## AgF<sub>3</sub> (R-3c, No. 167)
HSE06 results
volume: 15.3 Å³/atom

## ZnNiF<sub>6</sub> (R-3, No. 148)
r2SCAN+U results
magnetic moment: 0.00 Bohr magnetons per atom

## LaLuCl<sub>6</sub> (P312, No. 149)
r2SCAN0 results
calculated band-gap energy: 7.50 eV

## Na<sub>2</sub>AgCl<sub>3</sub> (I4/mmm, No. 139)
r2SCAN results
calculated smallest direct band-gap energy E<sub>g</sub>,dir: 4.07 eV

## BaCaAu<sub>2</sub>Ge<sub>2</sub> (P-3m1, No. 164)
r2SCAN results
elastic shear modulus: 29 GPa
Young's modulus E: 75 GPa

## KTl<sub>4</sub>CuS<sub>3</sub> (Cm, No. 8)
r2SCAN+rVV10 results
density: 6.51 g/cm3
decomposition energy ΔE<sub>d</sub> (compound minus competing phases): 85 meV atom⁻¹
cohesive energy: 3.12 eV per atom

## CsNaPtP<sub>2</sub> (Cmcm, No. 63)
HSE06 results
calculated band-gap energy: 0.96 eV

## CuAu II
PBE results
density: 14.40 g/cm3
decomposition energy ΔE<sub>d</sub> (compound minus competing phases): -18 meV atom⁻¹
cohesive energy: 3.33 eV per atom
density of states at the Fermi level: 0.27 per eV per atom
measured: CuAu (tetra-auricupride, P4/mmm): density 15.03 g/cm³

## Ca<sub>2</sub>La<sub>2</sub>BeN<sub>4</sub> (I4/mmm, No. 139)
r2SCAN results
volume: 16.6 Å³/atom

## Cs<sub>2</sub>TeO<sub>3</sub> (Cmc2<sub>1</sub>, No. 36)
a learned potential, on a structure that the potential relaxed and DFT didn't results
MLIP-relaxed volume (no DFT relaxation): 25.80 Å³/atom
energy of formation ΔE<sub>f</sub> from a machine-learned interatomic potential at the geometry optimized with that potential rather than DFT: -1.626 eV per atom
energy relative to competing phases from a machine-learning potential, on a geometry optimized with the potential but not with DFT: 60 meV atom⁻¹

## Ta<sub>3</sub>C<sub>2</sub>N (P6<sub>3</sub>mc, No. 186)
r2SCAN results
E<sub>f</sub>: -0.81 eV per atom

## KNa(NO<sub>3</sub>)<sub>2</sub> (R-3, No. 148)
r2SCAN+rVV10 results
elastic shear modulus: 9 GPa
Young's modulus E: 24 GPa

## CeTiGeH (P4/nmm, No. 129)
PBE results
maximum on-site magnetic moment: 0.27 μB
J<sub>s</sub>: 0.01 T
absolute DOS spin polarization at E<sub>F</sub>: 59 %
lowest energy among non-FM spin configurations, referenced to FM: 0.0 meV per magnetic atom

## BaNi<sub>3</sub>Zn<sub>2</sub>Si<sub>3</sub> (Cmcm, No. 63)
r2SCAN+rVV10 results
volume: 15.7 Å³/atom

## PbYb<sub>2</sub>Cl<sub>6</sub> (P2<sub>1</sub>/m, No. 11)
r2SCAN results
density: 4.92 g/cm3
cohesive energy: 3.82 eV per atom
density of states at the Fermi level: 0.78 per eV per atom

## NbMoO4 (C2/m)
r2SCAN+D4 results
volume: 11.3 Å³/atom

## Cu<sub>2</sub>B<sub>2</sub>S<sub>3</sub> (P31m, No. 157)
PBE results
density: 4.01 g/cm3
cohesive energy: 4.29 eV per atom

## Cs<sub>2</sub>TiF<sub>6</sub> (P-3m1, No. 164)
r2SCAN+rVV10 results
E<sub>f</sub>: -3.60 eV per atom

## Ca2YF7 (I4/mmm)
HSE06 results
calculated band-gap energy: 7.46 eV

## KGdPd<sub>6</sub> (Fm-3m, No. 225)
r2SCAN results
density: 9.81 g/cm3
decomposition energy ΔE<sub>d</sub> (compound minus competing phases): 192 meV atom⁻¹
cohesive energy: 3.94 eV per atom
density of states at the Fermi level: 0.72 per eV per atom

## CdAu<sub>2</sub>I<sub>4</sub> (I4<sub>1</sub>/a, No. 88)
PBE results
volume: 98.4 Å³/atom

## Na<sub>2</sub>OsTaO<sub>6</sub> (P2<sub>1</sub>/c, No. 14)
r2SCAN+rVV10 results
volume: 11.3 Å³/atom

## ordered Hf<sub>0.75</sub>Ti<sub>0.25</sub> (R3m, No. 160)
r2SCAN results
density: 11.39 g/cm3
decomposition energy ΔE<sub>d</sub> (compound minus competing phases): 89 meV atom⁻¹
cohesive energy: 5.85 eV per atom
density of states at the Fermi level: 1.06 per eV per atom

## Ti<sub>5</sub>BeTe<sub>2</sub> (I4/mcm, No. 140)
r2SCAN results
E<sub>f</sub>: -0.48 eV per atom

## NbVF<sub>6</sub> (P-1, No. 2)
r2SCAN+U results
E<sub>f</sub>: -3.18 eV per atom

## ScO<sub>2</sub>H (R-3m, No. 166)
PBE results
magnetic moment: 0.00 Bohr magnetons per atom

## Pb<sub>2</sub>CoTeO<sub>6</sub> (R-3, No. 148)
PBEsol+DMFT at 600 K, paramagnetic results
highest DMFT-calculated instantaneous local moment along the quantization axis: 2.88 μB
max. long-lived local moment m<sub>z</sub> (DMFT, PM phase): 2.8 μB
DMFT band gap in the paramagnetic phase: 2.3 eV

## GeTa<sub>4</sub>Te<sub>4</sub> (Ibam, No. 72)
r2SCAN+rVV10 results
volume: 26.7 Å³/atom

## Nb2Mn3Ir5 (P4/m)
PBE results
E<sub>f</sub>: -0.40 eV per atom

## MgC<sub>2</sub>O<sub>4</sub> (P2<sub>1</sub>/c, No. 14)
PBE results
E<sub>f</sub>: -1.65 eV per atom
measured: MgC2O4 (phase not stated): formation enthalpy -1269 kJ/mol (298 K)

## P<sub>2</sub>SeSBr<sub>4</sub> (P1, No. 1)
r2SCAN+D4 results
calculated smallest direct band-gap energy E<sub>g</sub>,dir: 2.71 eV

## BiCuSCl2 (Cmcm)
r2SCAN+rVV10 results
calculated band-gap energy: 0.77 eV
measured: optical gap 1.25 eV (at an unstated temperature, by diffuse reflectance, on a polycrystalline sample)